- D1a WNi4: r²SCAN DOS near EF (about ±0.2 eV) 0.875 states/eV per atom, GH 105.9 GPa, isotropic Young's modulus in the Voigt–Reuss–Hill (VRH) scheme 279.9 GPa, elastic tensor component C11 368.1 GPa, elastic tensor component C12 193.2 GPa, elastic tensor component C13 222.3 GPa [observed: WNi4 (alloy, Fm-3m): Young's modulus 253 GPa (film, nanoindentation)]
- tetragonal Sc3Rh2Pt [P4/mmm, #123], -2% (001) biaxial strain: r2SCAN+SOC (remark: doubtful: the k-mesh, or the interpolation on it, may be too coarse) DOS near EF (about ±0.2 eV) 0.380 states/eV per atom, strain energy 10.72 meV per atom, average in-plane stress (σxx + σyy)/2 (tensile > 0) -5.028 GPa
- orthorhombic Sr2LiAuIn4 [Amm2, #38]: r²SCAN DOS near EF (about ±0.2 eV) 0.391 states/eV per atom
- orthorhombic TiNb2 [Cmcm, #63]: PBEsol DOS near EF (about ±0.2 eV) 1.532 states/eV per atom
- Na2MnI6 [Fm-3m]: r²SCAN DOS near EF (about ±0.2 eV) 0.381 states/eV per atom, spin polarization near the Fermi level 26.63 %, maximum local spin moment 3.720 Bohr magnetons
- MoCo4Ga3 [P4/mmm]: PBEsol DOS near EF (about ±0.2 eV) 0.635 states/eV per atom, GH 90.51 GPa, isotropic Young's modulus in the Voigt–Reuss–Hill (VRH) scheme 238.9 GPa, elastic tensor component C11 344.3 GPa, elastic tensor component C12 133.2 GPa, elastic tensor component C13 199.3 GPa
- rhombohedral Nb5Cr2 [R-3m, #166], in the unit cell of Nb5Mo2: r²SCAN DOS near EF (about ±0.2 eV) 1.136 states/eV per atom
- cubic Sr2MnReO6 [Fm-3m, #225]: PBEsol (remark: doubtful) DOS near EF (about ±0.2 eV) 0.357 states/eV per atom, spin polarization near the Fermi level -13.72 %, maximum local spin moment 2.858 Bohr magnetons
- tetragonal Na5CuN2 [I4/mmm, #139], +0.5% uniaxial deformation along [001]: WC DOS near EF (about ±0.2 eV) 0.423 states/eV per atom, strain energy 0.205 meV per atom, uniaxial stress σ (positive in tension) 0.556 GPa
- BaPd2Sb2 [I4/mmm], +3.6% uniaxial strain along [100]: MS-B86bl DOS near EF (about ±0.2 eV) 0.419 states/eV per atom, strain energy 9.594 meV per atom, uniaxial stress σ (positive in tension) 3.432 GPa
- rhombohedral CuAuSn6 [R-3, #148]: rSCAN DOS near EF (about ±0.2 eV) 0.434 states/eV per atom
- HfTiP [P-62m], -0.5% uniaxial strain along [11-20]: WC DOS near EF (about ±0.2 eV) 0.887 states/eV per atom